Simulation summary

PET-OMAD-S (machine-learned potential) predicts that Mo1 W7 in C2/m (under biaxial strain of -2.4% in the (001) plane) has a mean atomic volume of 15 Å3/atom.

In the lab, La2Ti2O7 (monoclinic perovskite, P21) shows a band gap of 3.8 eV. PW91 predicts that pyrochlore lanthanum dititanate in Fd-3m has a computed minimum direct energy gap of 2.893 eV.

rev-vdW-DF2 gives WS2 in P-3m1 (at 3 GPa) a DOS near EF (about ±0.2 eV) of 0.376 states/eV per atom, an average vF of 4.543 10⁵ m/s and a ΔH relative to R3m of 288.1 meV/atom.

GGA-PBEsol predicts that C2 Ge2 Hf1 Si3 in P3m1 (at 12 GPa) has a DOS near EF (about ±0.2 eV) of 0.418 states/eV per atom.

HSE06@PBE predicts that Al1 Ga1 N2 in P3m1 (-3.6% biaxial strain in (0001), no Poisson relaxation) has a computed band gap of 4.2 eV.

PBE+U predicts that Ga4 Gd6 Pt13 in Im-3m has a cell length a of 9.613 angstrom.

GGA-PBEsol gives a sheet of SnGeO4 (+0.8% uniaxial strain along a shortest lattice vector) an EA of 5.5 eV.

DFT-LDA predicts that Br1 I1 In2 in Cm (under biaxial strain of -1% in the (001) plane) (remark: doubtful) has an orientationally averaged effective hole mass (harmonic average) of 0.181 mₑ.

When InN (F-43m) is measured, the highest zone-centre phonon is 457 cm⁻¹ (film, Raman scattering). GGA-PBEsol predicts that wurtzite InN in P63mc (remark: without LO-TO splitting) has a highest phonon wavenumber at q = 0 (without LO–TO splitting) of 561 cm-1.

GGA-PBE gives Ge3 N8 Si2 Sn1 in Pm (under biaxial strain of -0.5% in the (010) plane) a distance from Ge to its farthest first-shell neighbor of 1.884 angstrom and a strain perpendicular to the (010) plane of 0.208 %.

As measured, unstrained CaI2 (P-3m1) has a band gap of 6.0 eV. GW (G₀W₀@PBE) predicts that CaI2 in Pnnm (+1.6% uniaxial strain along [010]) has a computed band gap of 5.5 eV.

Measurements on HfGeO4 (I41/a) find a bulk modulus of 242 GPa (high-pressure angle-dispersive powder X-ray diffraction). r²SCAN gives HfGeO4 (hafnium germanate) in P-421m a bulk modulus K of 231 GPa.

LAK gives Ag1 Al1 Te2 in P-421m a DOS near EF (about ±0.2 eV) of 0.052 states/eV per atom.

rSCAN predicts that Pb1 Sn4 Te5 in I4/mmm has a mean atomic volume of 33 Å3/atom.

HSE06@PBE gives a nanosheet of MoSe2 (molybdenum diselenide) an ionization potential (IP) of 5.5 eV.

When unstrained SnO (P4/nmm) is measured, the volume is 17.48 Å³/atom (diffraction). r2SCAN+D3(BJ) gives α-tin monoxide (under biaxial strain of -2% in the (001) plane) a mean atomic volume of 17 Å3/atom.